At the DFT (r2SCAN) level, Na2NiRuAs2 (P4/nmm, #129) shows a mean atomic volume of 18.5 Å³/atom. According to r²SCAN+rVV10, Ba2SnBi2 (Immm, #71) has an E_form of -0.87 eV/atom. According to r²SCAN+rVV10, averaged at 300 K, CsLaGeTe4 (P21, #4) has an average hole effective mass of 0.61 m_0. According to crystal optics for second-harmonic generation (r²SCAN's bands, shifted to HSE06's gap), Rb2KZrOF5 (I4mm, #107) has a shortest phase-matching SHG output wavelength of 338 nm and an optical birefringence at 1064 nm of 0.040. According to DFT (PBE), AuCu3-type YPd3 (wavelength: 633, thickness: 10) has an a* value of -3, a color coordinate b* of -8, a metric chroma (C*) of 9, a flat-surface solar absorptance of 49 %, a visible light transmittance of a 10 nm thick film of 15 % and a bandwidth of hyperbolic dispersion of 0.00 eV. According to DFT (r2SCAN), thortveitite-type In2Si2O7 has a D_calc of 5.01 g cm⁻³, a signed distance to the hull of all other phases (positive above) of -21 meV per atom and a cohesive energy Ec of 5.60 eV/atom. As measured, In2Si2O7 (C2/m) has a density of 5112 kg/m³. At the r²SCAN+rVV10 level, RaBeBr4 (I41/a, #88) shows a mean atomic volume of 31.2 Å³/atom. According to DFT (PBEsol), ordered La3In0.5Ga0.5 (P4/mmm, #123) has an electrical resistivity due to phonon scattering at 300 K along the least resistive direction of 125.39 μΩ cm, an electrical resistivity anisotropy ratio (max/min) of 1.12, a ρph(77 K) from Ziman's resistivity formula of 31.15 μΩ cm, a temperature coefficient of the phonon-limited resistivity at 300 K of 0.338 % per K, a τ_Drude(300 K) of 2.4 fs and a PBEsol plasma energy of 3.92 eV. According to r²SCAN+rVV10, Na4P2S6 (C2/m, #12) has a D_calc of 2.17 g cm⁻³, a signed distance to the hull of all other phases (positive above) of -46 meV per atom and a cohesive energy Ec of 3.52 eV/atom. At the r²SCAN+rVV10 level, Ag3IrNb2S6 (R-3m, #166) shows an E_form of -0.74 eV/atom. According to an independent-particle absorption spectrum (r²SCAN, shifted to HSE06's gap), tetragonal BaSnF4 has an optical birefringence at 589 nm of 0.081, an optical constant n at 589 nm of 1.78 and a calculated energy of the absorption threshold above the fundamental gap of 0.04 eV. At the rev-vdW-DF2 level, ThCl2 (P-3m1, #164) shows a D_calc of 6.51 g cm⁻³, a signed distance to the hull of all other phases (positive above) of 18 meV per atom and a N(EF) of 0.46 per eV per atom. According to DFT (r2SCAN), LiTiON (Pmmn, #59) has an electron effective mass for density of states calculations of 1.33 m_0, a m*e along the lightest axis of 0.16 m_0, a splitting between the lowest and next conduction bands at the conduction band minimum of 2.52 eV, a DOS effective mass md* for holes of 1.20 m_0, a minimum eigenvalue of the hole effective-mass tensor of 0.17 m_0 and an energy separation between the highest and second-highest valence bands at the VBM k-point of 1.03 eV. At the DFT (r2SCAN) level, K2Lu3Zn5Ge5 (P3m1, #156) shows a D_calc of 6.44 g cm⁻³, a signed distance to the hull of all other phases (positive above) of 23 meV per atom, a cohesive energy Ec of 3.23 eV/atom and a N(EF) of 0.33 per eV per atom. At the hybrid DFT (HSE06) level, Mg3Br5F (P31m) shows a calculated band gap of 5.30 eV. According to DFT (r2SCAN), LaH2Se2Cl (P21/m, #11) has a net magnetic moment μ of 0.00 μB per atom. According to r²SCAN+rVV10, Cs2TlSbI6 (Fm-3m) has a mean atomic volume of 48.0 Å³/atom. According to DFT (r2SCAN), Ti2O3(C2O4) (C2/m, #12) has an optical permittivity ε_opt of 4.32. According to DFT (r2SCAN), CeCo6Ni6B6 (R-3m) has a D_calc of 7.96 g cm⁻³, a signed distance to the hull of all other phases (positive above) of 18 meV per atom, a cohesive energy Ec of 5.43 eV/atom and a N(EF) of 0.79 per eV per atom. At the an independent-particle absorption spectrum (r²SCAN, shifted to HSE06's gap) level, molybdenite (MoS2) (P63/mmc, #194) (remark: by direct transitions alone, 0.76 eV above the indirect gap) shows a threshold energy hν for an absorption coefficient of 1 per micron of 2.18 eV. At the DFT (r2SCAN) level, KAlF4 (P-62m, #189) shows a D_calc of 2.87 g cm⁻³, a signed distance to the hull of all other phases (positive above) of 22 meV per atom and a cohesive energy Ec of 4.96 eV/atom. According to DFT (r2SCAN), Fe4GaB4 (Immm, #71) has a B0 of 229 GPa. According to DFT (r2SCAN), fcc ScH2 has a mean atomic volume of 9.0 Å³/atom. Experiment gives ScH2 (Fm-3m) a volume of 9.12 Å³/atom (diffraction). At the hybrid DFT (HSE06) level, NaLiS (P4/nmm, #129) shows a net magnetic moment μ of 0.00 μB per atom.